DFT results

In the lab, CaIrO3 (Cmcm) shows a saturation moment per atom of 0.008 μB (polycrystal, 5 K, SQUID magnetometry). At the r²SCAN level, perovskite calcium iridate shows a maximum atomic magnetic moment μ_max of 0.46 Bohr magnetons, a magnetization of 0.20 T, an absolute value of the spin polarization at E_F of 82 % and a magnetic energy difference ΔE = E_other − E_FM (lowest-energy other order) of 6 meV per magnetic atom.